r2SCAN predicts that Pt9FeMn2 [P-3m1] has a volume of 15 Å³/atom. r2SCAN gives SrZrP2O8 [C2/m] a formation energy of -3.1 eV/atom. SevenNet-l3i5 (machine-learned potential) predicts that CrW2Si2C5 [P3m1] has a lowest optical phonon at the zone centre (negative if imaginary) of 11.22 cm⁻¹. PET-MAD-S 1.6 (machine-learned potential) gives InGaAg2O4 [P-3m1] a shear modulus (Hill average) of 33.09 GPa, a Young's modulus (Hill average) of 91.70 GPa, an elastic constant C11 of 193.0 GPa, an elastic constant C12 of 89.50 GPa, an elastic constant C13 of 79.43 GPa and an elastic constant C33 of 356.4 GPa. Experiment gives CdO (Fm-3m) a smallest direct gap of 2.22 eV (polycrystal, optical, degenerate n-type, annealed at 800 C, Burstein-shifted, photocurrent spectroscopy). HSE06 gives CdO (cadmium monoxide) [Fm-3m] (-2.4% uniaxial strain along [001], other dimensions held) a computed smallest direct gap of 2.410 eV, an energy relative to the unstrained cell of 5.412 meV/atom and a uniaxial stress, positive in tension of -5.828 GPa. MACE-MPA-0 (machine-learned potential) predicts that Ta2Ag [P4/nmm] has a volume of 18 Å³/atom. HSE06 gives CaGeP2 [I-42d] a volume of 23 Å³/atom. PBEsol gives AlBAs2 [R3m] (+1% biaxial strain in the (0001) plane) (remark: without LO-TO splitting) a highest zone-center phonon frequency of 631 cm-1. SevenNet-0 (machine-learned potential) predicts that ordered ScAl0.5In0.5 [Fm-3m] has a volume of 21 Å³/atom. LDA gives Ti4N [Cmmm] a density of states within about 0.2 eV of the Fermi level of 0.766 states/eV per atom. SevenNet-0 (machine-learned potential) gives NbTi2Sb [Ama2] a shear modulus (Hill average) of 44.28 GPa, a Young's modulus (Hill average) of 119.8 GPa, a Poisson's ratio (Hill average) of 0.353, a longitudinal speed of sound in a polycrystal of 5.245 km/s, a transverse speed of sound in a polycrystal of 2.498 km/s and an elastic Debye temperature of 318.2 K. In the lab, Ca2SiO4 (P21/c) shows a bulk modulus of 103 GPa (powder). LDA gives Ca2SiO4 (calcium orthosilicate) [P21/m] (remark: doubtful) a bulk modulus of 127 GPa.